We ran hybrid DFT (HSE06) on NiO (space group R3̄m, no. 166) (+1.5% uniaxial deformation along [11̄00]) and found that its max. atomic spin moment ms is 1.667 μ_B. Experimentally, unstrained NiO (rhombohedral, R-3m) has an ordered moment of 2 μB (for Ni, neutron diffraction). We ran GW (G₀W₀@HSE06) on Si₂SO₃ (space group C2, no. 5) (C2 configuration, 54% heteroatomic pairs) and found that its computed bandgap is 7.9 eV. We ran TPSS on Bi₂RuTiO₆ (space group C2/m, no. 12) (remark: doubtful: it includes the strain energy of another functional's geometry) and found that its ΔHf is -1.5 eV/atom. When TaCu₂ (space group Fd3̄m, no. 227) is calculated with DFT (r2SCAN), the density of states N(E) averaged over approximately EF ± 0.2 eV is 1.766 states/eV per atom, the GH is 50.47 GPa, the isotropic Young's modulus in the Voigt–Reuss–Hill (VRH) scheme is 139.1 GPa, the elastic constant C11 is 258.1 GPa, the elastic constant C12 is 157.2 GPa and the elastic constant C44 is 50.49 GPa. We ran DFT (PBEsol) on NiWSe₄ (space group P2/c, no. 13) and found that its density of states N(E) averaged over approximately EF ± 0.4 eV is 0.626 states/eV per atom. We ran DFT (PBEsol) on ZnInAsS (space group R3m) and found that its V/N is 24 Å^3/atom. We ran DFT-LDA on InS (space group Fm-3m) (at 1.5 GPa) and found that its density of states N(E) averaged over approximately EF ± 0.2 eV is 0.490 states/eV per atom and its ⟨vF⟩ is 7.891 10⁵ m/s. When HfSn₂PtS₈ (space group C2/m, no. 12) is calculated with DFT (PBEsol) (remark: doubtful), the directionally averaged hole effective mass (harmonic mean) is 0.926 m₀. We ran TM on MnPt₂Ni₃ (space group Pmmm, no. 47) (external pressure of 4 GPa) and found that its density of states N(E) averaged over approximately EF ± 0.2 eV is 1.074 states/eV per atom, its spin polarization near EF is -26.96 % and its max. atomic spin moment ms is 3.456 μ_B. We ran r2SCAN+rVV10 on Sn2S3 (space group R-3m) (remark: doubtful: it relaxed to a cell whose proportions differ from the given one's by over 8%) and found that its computed minimum direct band gap is 1.719 eV. We ran OFR2 on Au₃Mg (space group I4/mmm, no. 139) and found that its V/N is 17 Å^3/atom. Measurements on Au3Mg (Cmcm) find a volume of 16.92 Å³/atom (diffraction). When SnTe₂ (space group Pa3̄, no. 205) ((111) biaxial strain, ε = +1.5%) is calculated with DFT (r2SCAN), the lattice parameter a is 7.618 Å, the crystallographic density Dx is 5.624 g/cm3, the avg. NN distance rNN is 2.919 Å, the shortest center-to-vertex distance in the Sn coordination polyhedron is 3.200 Å, the longest center-to-vertex distance in the Sn coordination polyhedron is 3.239 Å and the (111) out-of-plane strain is -2.396 %.